When orthorhombic BaTiO₃ [Pmm2] (under -1% of biaxial strain in the (100) plane) is calculated with GGA-PBEsol, the lattice constant a is 3.916 Å, the lattice constant b is 3.982 Å and the lattice constant c is 4.003 Å.
We ran PBE+D3(BJ) on an antimony atom occupying a sulfur lattice site (Sb_S) (site 4 of 4) in orthorhombic TaMo₂ReS₈ [Imm2] (12.5% Sb) and found that its lattice constant a is 3.182 Å, its lattice constant b is 25.06 Å, its lattice constant c is 5.484 Å, its mean distance from the doped site to its 3 nearest neighbours is 2.788 Å and its change in volume per atom is 4.185 %.
We ran GGA-PBEsol on rhombohedral MoF₃ [R3̄c] and found that its lattice constant a is 5.341 Å and its lattice constant c is 14.26 Å. Experimentally, MoF3 (R-3c) has a = 5.208, c = 14.407 Å (diffraction).
When a niobium atom occupying a titanium lattice site (Nb_Ti) (site 1 of 2) in trigonal Ti₂Si₃C₅ [P3m1] (25% Nb) is calculated with GGA-PBE, the lattice constant a is 3.187 Å, the lattice constant c is 13.26 Å, the mean distance from the doped site to its 4 nearest neighbours is 2.062 Å and the change in volume per atom is 0.960 %.
We ran DFT-LDA on rammelsbergite (NiAs₂) [Pnnm] and found that its lattice constant a is 4.661 Å, its lattice constant b is 5.701 Å, its lattice constant c is 3.518 Å, its density is 7.408 g/cm³, its mean distance to the nearest neighbour is 2.307 Å and its shortest distance between two atoms is 2.307 Å. In experiments on it, a = 4.758, b = 5.795, c = 3.545 Å (powder, on the paper's own axes) and the density is 7.1 g/cm³ (rammelsbergite).
When Br substituting for S (site 3 of 3) in Pb3S2Se [P-1] (1 in 12) is calculated with r²SCAN, the lattice constant a is 4.283 Å, the lattice constant b is 8.617 Å, the lattice constant c is 9.592 Å, the mean distance from the doped site to its 6 nearest neighbours is 3.228 Å and the change in volume per atom is 1.393 %.
We ran GGA-PBEsol on hexagonal close-packed Sr and found that its lattice constant a is 4.175 Å, its lattice constant c is 6.924 Å, its density is 2.784 g/cm³, its mean distance to the nearest neighbour is 4.175 Å and its shortest distance between two atoms is 4.175 Å. In the lab, it shows a = 4.28, c = 7.05 Å (β (hcp), phase stable above 486 K) and a density of 2.55 g/cm³ (hcp, 521 K, X-ray).
When CaCu5-type LaCu5 [P6/mmm] is calculated with GGA-PBEsol, the lattice constant a is 5.094 Å and the lattice constant c is 4.058 Å. In the lab, LaCu5 (P6/mmm) shows a = 5.169 Å (CaCu5 type).
We ran GGA-PBE on a gold atom occupying a zinc lattice site (Au_Zn) in tetragonal ZnSnAs₂ [P4̄m2] (1 in 8) and found that its lattice constant a is 4.223 Å, its lattice constant c is 5.920 Å, its mean distance from the doped site to its 4 nearest neighbours is 2.528 Å and its change in volume per atom is 0.572 %.
We ran rev-vdW-DF2 on AlB5N6 [Cm] and found that its lattice constant a is 4.514 Å, its lattice constant b is 7.809 Å, its lattice constant c is 6.105 Å, its density is 2.637 g/cm³, its mean distance to the nearest neighbour is 1.489 Å and its β of the conventional cell is 105.0 °.
We ran r²SCAN on a zinc atom occupying a platinum lattice site (Zn_Pt) in orthorhombic PtAgCuIn [Pmmm] (25% Zn) and found that its lattice constant a is 4.072 Å, its lattice constant b is 3.844 Å, its lattice constant c is 4.140 Å, its mean distance from the doped site to its 12 nearest neighbours is 2.843 Å and its change in volume per atom is 0.460 %.
When bcc Mo is calculated with r²SCAN, the lattice constant a is 3.151 Å, the density is 10.18 g/cm³, the mean distance to the nearest neighbour is 2.729 Å and the shortest distance between two atoms is 2.729 Å. In the lab, it shows a = 3.15 Å (bcc, 298 K) and a density of 10.2 g/cm³ (bc cubic, 293 K).
When tetragonal PtAu [P4/mmm] is calculated with GGA-PBEsol, the lattice constant a is 2.801 Å, the lattice constant c is 12.22 Å, the density is 20.36 g/cm³, the mean distance to the nearest neighbour is 2.780 Å and the mean distance from Au to its 12 nearest neighbours is 2.863 Å.
We ran GGA-PBE on cubic SnP and found that its lattice constant a is 5.593 Å, its density is 5.684 g/cm³, its mean distance to the nearest neighbour is 2.796 Å and its mean distance from P to its 6 nearest neighbours is 2.796 Å. Measurements on it find a = 5.536 Å (NaCl type) and a density of 5.86 g/cm³ (NaCl type, high-pressure phase quenched to ambient, powder X-ray diffraction).
When a nitrogen atom occupying an oxygen lattice site (N_O) in orthorhombic CsO [Immm] (1 in 16) is calculated with r²SCAN, the lattice constant a is 4.381 Å, the lattice constant b is 6.440 Å, the lattice constant c is 7.551 Å, the mean distance from the doped site to its nearest neighbour is 1.374 Å and the change in volume per atom is 0.768 %.
When an iodine atom occupying a chlorine lattice site (I_Cl) (2-fold site) in triclinic ZrCl₄ [P1̄] (1 in 24) is calculated with PBE+D3(BJ), the lattice constant a is 6.280 Å, the lattice constant b is 6.430 Å, the lattice constant c is 7.414 Å, the mean distance from the doped site to its 2 nearest neighbours is 2.925 Å and the change in volume per atom is 2.735 %.
We ran GGA-PBE on hexagonal Ru₅Pt [P6̄m2] (under +1.5% of biaxial strain in the (0001) plane) and found that its lattice constant a is 2.776 Å and its lattice constant c is 12.95 Å.
We ran GGA-PBEsol on Pb substituting for Tl in ZrAl3-type Pd3Tl [I4/mmm] (25% Pb) and found that its lattice constant a is 4.098 Å, its lattice constant c is 15.42 Å, its mean distance from the doped site to its 12 nearest neighbours is 2.843 Å and its change in volume per atom is 0.435 %.
We ran GGA-PBEsol on orthorhombic ordered Ba₀.₂Sr₀.₈O [Immm] and found that its lattice constant a is 3.673 Å, its lattice constant b is 5.213 Å and its lattice constant c is 18.46 Å.
When an oxygen atom occupying a nitrogen lattice site (O_N) in tetragonal AgSrN [P4₂/mmc] (1 in 8) is calculated with GGA-PBE, the lattice constant a is 4.122 Å, the lattice constant c is 7.187 Å, the mean distance from the doped site to its 2 nearest neighbours is 2.110 Å and the change in volume per atom is 0.752 %.
We ran GGA-PBEsol on tetragonal LaOI [P4/nmm] and found that its lattice constant a is 4.112 Å and its lattice constant c is 9.197 Å. Experimentally, it has a = 4.144, c = 9.126 Å.
We ran GGA-PBE on a (100)-cut slab of SrCdGeTe₄ (about 13 Å thick (on the ordered crystal's own axes)) and found that its lattice constant a is 6.987 Å, its lattice constant b is 8.396 Å, its mean distance to the nearest neighbour is 2.783 Å and its height between the outermost atoms is 11.55 Å.
We ran PBE+D3(BJ) on trigonal ordered In₀.₇₅Ga₀.₂₅S [P3m1] and found that its lattice constant a is 3.802 Å and its lattice constant c is 16.13 Å.
We ran r²SCAN on monoclinic ordered Si₀.₅Ge₀.₅O₂ [P2₁] and found that its lattice constant a is 4.950 Å, its lattice constant b is 8.368 Å, its lattice constant c is 5.097 Å, its density is 2.961 g/cm³, its mean distance to the nearest neighbour is 1.632 Å and its β of the conventional cell is 118.9 °.
We ran GGA-PBE on VPdNi [Imm2] and found that its lattice constant a is 2.690 Å, its lattice constant b is 3.597 Å, its lattice constant c is 8.083 Å, its density is 9.175 g/cm³, its mean distance to the nearest neighbour is 2.577 Å and its shortest distance between two atoms is 2.554 Å.
We ran GGA-PBEsol on substitutional arsenic (As_Si) in diamond cubic Si [Fd3̄m] (1 in 32) and found that its lattice constant a is 5.440 Å, its mean distance from the doped site to its 4 nearest neighbours is 2.423 Å and its change in volume per atom is -0.030 %.
When tetragonal NaAlGe [P4/nmm] is calculated with GGA-PBEsol, the lattice constant a is 4.145 Å, the lattice constant c is 7.362 Å, the density is 3.219 g/cm³, the mean distance to the nearest neighbour is 2.778 Å and the shortest distance between two atoms is 2.608 Å. When it is measured, a = 4.163, c = 7.415 Å (anti-PbFCl type, tetragonal, XRD).
We ran GGA-PBE on Ge substituting for Ga in GaAl5N6 [R3] (1 in 4) and found that its lattice constant a is 5.457 Å, its lattice constant c is 15.23 Å, its mean distance from the doped site to its 4 nearest neighbours is 2.039 Å and its change in volume per atom is 0.854 %.
We ran GGA-PBEsol on GeSb2Se4 [R-3m] (under +1.5% of biaxial strain in the (0001) plane (on the ordered crystal's own axes)) and found that its lattice constant a is 3.913 Å and its lattice constant c is 37.35 Å.
We ran GGA-PBEsol on SnSi6C [P1] and found that its lattice constant a is 3.692 Å, its lattice constant b is 6.400 Å and its lattice constant c is 6.568 Å.
When a lanthanum atom occupying a hafnium lattice site (La_Hf) (site 2 of 2) in monoclinic ordered HfGe₀.₅Si₀.₅O₄ [C2] (1 in 4) is calculated with r²SCAN, the lattice constant a is 6.890 Å, the lattice constant b is 10.96 Å, the lattice constant c is 4.869 Å, the mean distance from the doped site to its 8 nearest neighbours is 2.422 Å and the change in volume per atom is 7.575 %.
We ran r²SCAN on Cl substituting for O (4-fold site) in Ba2SrSn3O9 [P-3m1] (1 in 18) and found that its lattice constant a is 5.908 Å, its lattice constant c is 7.297 Å, its mean distance from the doped site to its 2 nearest neighbours is 2.533 Å and its change in volume per atom is 6.180 %.